When InAl<sub>3</sub>N<sub>4</sub> (space group Pm) is calculated with DFT (PBEsol), the calculated max. energy gap near E<sub>F</sub> is 2.187 eV and the calculated electronic gap between occupied and empty levels is 2.187 eV.
When the neutral rhodium vacancy in rhombohedral YRhF6 (space group R-3, rhombohedral) (32-atom cell) is calculated with DD-RSH-CAM (remark: doubtful), the calculated max. energy gap near E<sub>F</sub> is 5.244 eV.
We ran PBEsol0 on a neutral O interstitial in Zn6S2SeTe3 (space group Cm) (36-atom cell) and found that its calculated max. energy gap near E<sub>F</sub> is 2.503 eV and its calculated electronic gap between occupied and empty levels is 2.503 eV.
We ran GW (G0W0@PBEsol) on a V<sub>Se</sub><sup>0</sup> center (site 4 of 5) in Ga<sub>8</sub>Se<sub>5</sub>S<sub>3</sub> (space group P3m1) (48-atom cell) and found that its calculated max. energy gap near E<sub>F</sub> is 1.242 eV and its calculated electronic gap between occupied and empty levels is 1.242 eV.
We ran HSE06 hybrid DFT on a Si<sub>N</sub> center (6-fold site) in wurtsalt ZnZrN<sub>2</sub> (1 in 18) and found that its calculated max. energy gap near E<sub>F</sub> is 0.966 eV, its calculated electronic gap between occupied and empty levels is 0.966 eV, its net spin magnetization integrated over the cell is 1 Bohr magnetons and its maximum site-projected spin moment is 0.281 Bohr magnetons.
When a P<sub>Te</sub> center (site 3 of 5) in Ga<sub>7</sub>Te<sub>10</sub> (space group R32) (1 in 20) is calculated with HSE06 hybrid DFT, the calculated max. energy gap near E<sub>F</sub> is 1.398 eV and the calculated electronic gap between occupied and empty levels is 0.000 eV.
Experimentally, CaF2 (Fm-3m) has a band gap of 12.2 eV (fluorite, low temperature). When CaF2 (space group Fm-3m) is calculated with DFT-LDA, the calculated max. energy gap near E<sub>F</sub> is 7.269 eV and the calculated electronic gap between occupied and empty levels is 7.269 eV.
Experiment gives undoped AlN (wurtzite, P63mc) a band gap of 6.02 eV (298 K). When a Pt<sub>Al</sub> center in wurtzite AlN (1 in 36) is calculated with HSE06 hybrid DFT, the calculated max. energy gap near E<sub>F</sub> is 1.990 eV, the calculated electronic gap between occupied and empty levels is 1.821 eV, the net spin magnetization integrated over the cell is 3 Bohr magnetons and the maximum site-projected spin moment is 1.207 Bohr magnetons.
We ran r2SCAN+rVV10 on a 2D sheet of Pt<sub>2</sub>SSe<sub>3</sub> and found that its calculated max. energy gap near E<sub>F</sub> is 1.571 eV and its calculated electronic gap between occupied and empty levels is 1.571 eV.
When a V<sub>Ag</sub><sup>0</sup> center in CsMgAgSe<sub>2</sub> (space group C2/m) (30-atom cell) is calculated with revPBE0 (remark: doubtful), the calculated max. energy gap near E<sub>F</sub> is 2.166 eV.
We ran HSE06 hybrid DFT on a Li<sub>i</sub><sup>0</sup> center in LiAcSbH (space group P3m1) (32-atom cell) and found that its calculated max. energy gap near E<sub>F</sub> is 1.731 eV and its calculated electronic gap between occupied and empty levels is 0.000 eV.
We ran HSE06 hybrid DFT on a Ca<sub>Ag</sub> center (site 4 of 4) in Ag<sub>4</sub>CdGe<sub>2</sub>S<sub>7</sub> (space group Cc) (1 in 8) (remark: doubtful: a missing or small moment may come from starting with too little spin, or none) and found that its calculated max. energy gap near E<sub>F</sub> is 1.459 eV and its calculated electronic gap between occupied and empty levels is 0.000 eV.
We ran r2SCAN meta-GGA on a Rb<sub>Ba</sub> center (9-fold site) in Ba<sub>3</sub>Sc<sub>4</sub>O<sub>9</sub> (space group R-3m) (16.7% Rb) (remark: doubtful: the moment doesn't fit the electron count, so bands are partly filled on this k-mesh) and found that its calculated max. energy gap near E<sub>F</sub> is 3.920 eV and its calculated electronic gap between occupied and empty levels is 0.000 eV.
When Cs<sub>2</sub>NaAsBr<sub>6</sub> (space group Fm-3m) is calculated with HSE06 hybrid DFT, the calculated max. energy gap near E<sub>F</sub> is 3.202 eV and the calculated electronic gap between occupied and empty levels is 3.202 eV.
We ran HSE06 hybrid DFT on a neutral Te interstitial in BeZnSeTe (space group Pmm2) (32-atom cell) and found that its calculated max. energy gap near E<sub>F</sub> is 2.273 eV and its calculated electronic gap between occupied and empty levels is 2.273 eV.
We ran HSE06 hybrid DFT on SrZn2F6 (space group C2/m) and found that its calculated max. energy gap near E<sub>F</sub> is 6.853 eV and its calculated electronic gap between occupied and empty levels is 6.853 eV.
We ran RS-DDH on a Hf<sub>Sc</sub> center in NaScP<sub>2</sub>S<sub>6</sub> (space group Fdd2) (1 in 4) and found that its calculated max. energy gap near E<sub>F</sub> is 2.694 eV, its calculated electronic gap between occupied and empty levels is 1.550 eV, its net spin magnetization integrated over the cell is 1 Bohr magnetons and its maximum site-projected spin moment is 0.401 Bohr magnetons.
When MgWO4 (P2/c) is measured, the band gap is 4.06 eV (wolframite, monoclinic). When wolframite-type MgWO4 (space group P2/c) is calculated with vdW-DF, the calculated max. energy gap near E<sub>F</sub> is 3.336 eV and the calculated electronic gap between occupied and empty levels is 3.336 eV.
When Zn<sub>4</sub>P<sub>6</sub>N<sub>12</sub>Se (space group I-43m) is calculated with DD-r2SCANH, the calculated max. energy gap near E<sub>F</sub> is 6.757 eV and the calculated electronic gap between occupied and empty levels is 6.757 eV.
When UCo (space group I2<sub>1</sub>3) is calculated with HSE06 hybrid DFT, the calculated max. energy gap near E<sub>F</sub> is 0.202 eV and the calculated electronic gap between occupied and empty levels is 0.202 eV.
Experiment gives CuAlSe2 (I-42d) a band gap of 2.7 eV (chalcopyrite, 298 K). When chalcopyrite CuAlSe2 (space group I-42d) is calculated with DD-RSH-CAM, the calculated max. energy gap near E<sub>F</sub> is 2.876 eV and the calculated electronic gap between occupied and empty levels is 2.876 eV.
When Sb substituting for Si in CaZrSi2O7 (space group C2) (1 in 6) is calculated with N12-SX, the calculated max. energy gap near E<sub>F</sub> is 2.399 eV, the calculated electronic gap between occupied and empty levels is 1.896 eV, the net spin magnetization integrated over the cell is 1 Bohr magnetons and the maximum site-projected spin moment is 0.366 Bohr magnetons.
When undoped Lu2Si2O7 (C2/m) is measured, the optical gap is 7.15 eV (10 K, exciton peak in synchrotron VUV luminescence excitation). When a Se<sub>O</sub> center (site 3 of 3) in β-Lu<sub>2</sub>Si<sub>2</sub>O<sub>7</sub> (1 in 28) is calculated with optB86b-vdW, the calculated max. energy gap near E<sub>F</sub> is 3.639 eV and the calculated electronic gap between occupied and empty levels is 3.639 eV.
We ran HSE06 hybrid DFT on a neutral In-on-As antisite (site 1 of 4) in InGa6As7 (space group I-4m2) (28-atom cell) and found that its calculated max. energy gap near E<sub>F</sub> is 0.294 eV, its calculated electronic gap between occupied and empty levels is 0.000 eV and its maximum site-projected spin moment is 0.000 Bohr magnetons.
When an As<sub>Ge</sub> center (site 2 of 7) in Sn<sub>2</sub>Si<sub>5</sub>Ge<sub>7</sub> (space group P1) (1 in 14) is calculated with TASK, the calculated max. energy gap near E<sub>F</sub> is 0.841 eV and the calculated electronic gap between occupied and empty levels is 0.000 eV.
In experiments on undoped Zr3N4 (cubic (c-Zr3N4), I-43d), the band gap is 1.6 eV. When a Gd<sub>Zr</sub> center in Th3P4-type Zr<sub>3</sub>N<sub>4</sub> (1 in 12) is calculated with PBEsol+SOC, the calculated max. energy gap near E<sub>F</sub> is 0.691 eV and the calculated electronic gap between occupied and empty levels is 0.000 eV.
We ran HSE06 hybrid DFT on a S<sub>Cl</sub> center in Rb<sub>3</sub>LaCl<sub>6</sub> (space group R-3) (1 in 18) and found that its calculated max. energy gap near E<sub>F</sub> is 3.051 eV, its calculated electronic gap between occupied and empty levels is 1.982 eV, its net spin magnetization integrated over the cell is 1 Bohr magnetons and its maximum site-projected spin moment is 0.786 Bohr magnetons.
We ran r2SCAN meta-GGA on SrCaAl4O8 (space group Imm2) and found that its calculated max. energy gap near E<sub>F</sub> is 5.041 eV and its calculated electronic gap between occupied and empty levels is 5.041 eV.
We ran DD-RSH-CAM on an As<sub>N</sub> center (site 1 of 4) in Sr<sub>2</sub>TaN<sub>3</sub> (space group C2/c) (1 in 12) and found that its calculated max. energy gap near E<sub>F</sub> is 3.443 eV and its calculated electronic gap between occupied and empty levels is 3.443 eV.
When LiSc<sub>2</sub>NbO<sub>6</sub> (space group R3) is calculated with DD-PBE0, the calculated max. energy gap near E<sub>F</sub> is 6.160 eV and the calculated electronic gap between occupied and empty levels is 6.160 eV.
Experimentally, AgInO2 (R-3m) has a band gap of 2.05 eV (3-layer polytype, powder, diffuse reflectance). We ran HSE12s on delafossite AgInO<sub>2</sub> (space group R-3m) and found that its calculated max. energy gap near E<sub>F</sub> is 1.852 eV and its calculated electronic gap between occupied and empty levels is 1.852 eV.
Experimentally, undoped CuAlTe2 (chalcopyrite, I-42d) has a band gap of 2.06 eV (300 K). When a Mo<sub>Cu</sub> center in CuAlTe<sub>2</sub> (space group I-42d) (1 in 8) is calculated with HSE06 hybrid DFT (remark: doubtful: a missing or small moment may come from starting with too little spin, or none), the calculated max. energy gap near E<sub>F</sub> is 0.329 eV, the calculated electronic gap between occupied and empty levels is 0.000 eV, the net spin magnetization integrated over the cell is 1.001 Bohr magnetons and the maximum site-projected spin moment is 0.735 Bohr magnetons.